Computed values

Li2SnPbSe3 [Cm] by DFT-LDA => mixing energy relative to Li2Sn2Se3 and Li2Pb2Se3 in the C2/m structure -1.290 meV atom⁻¹
Ge5N8Si [Cc] by r²SCAN+D3(BJ)-ATM => volume 12.0 Å³/atom
BrClO4Pb2Sb2 [Amm2] by TPSSh => calculated E_g 2.58 eV
Co2LaPbSi [I4mm] by PBEsol+DMFT => highest long-lived on-site d-electron moment in the paramagnetic (PM) phase 0.246 μ_B, largest instantaneous d-electron local moment 1.424 μ_B, quasiparticle mass enhancement 1.345
Hg3S3TeZn [Pm], on the lattice of Cd3ZnS3Te by r²SCAN => average distance from each atom to its closest neighbor 2.473 angstrom, average nearest-neighbor distance at the 4-coordinate Hg site 2.607 angstrom
Cd3MgS4 [P3m1] by r²SCAN => volume 24.7 Å³/atom
Li2O [Pnma], +1.2% biaxial strain in the (001) plane by GGA-PBEsol => volume 7.7 Å³/atom; vs experiment: unstrained Li2O (Fm-3m): volume 8.18 Å³/atom (diffraction)
Al4As3Ga2P3 [Pmm2] by revTPSS (remark: doubtful: it includes the strain energy of another functional's geometry) => ΔH_f -0.46 eV atom⁻¹
Mg2ScZn6 [P6/mmm] by SevenNet-l3i5 (machine-learned potential) => wavenumber of the lowest-lying optical phonon at the Brillouin zone centre (negative if imaginary) 60.04 cm^-1
CsMg2NaP2 [P4mm] by r²SCAN => average electron effective mass 0.24 m0
Cu4InSr [F-43m] by r²SCAN => volume 16.6 Å³/atom
Ag2CdS2Se2Si [Fmm2] by HSE => ΔH_f -0.51 eV atom⁻¹